Calculated properties

| Crystal | Symmetry | Case | Functional | Remark | top zone-centre optical mode [1/cm] | lab value |
|---|---|---|---|---|---|---|
| rhombohedral S2 Sn1 | R-3m, no. 166 | ε_biax = -0.8% in the (0001) plane | rVV10 | without LO-TO splitting | 335 | unstrained S2 Sn1 (P-3m1): highest zone-centre phonon = 339 cm⁻¹ (single crystal, room-temperature far-infrared reflectivity) |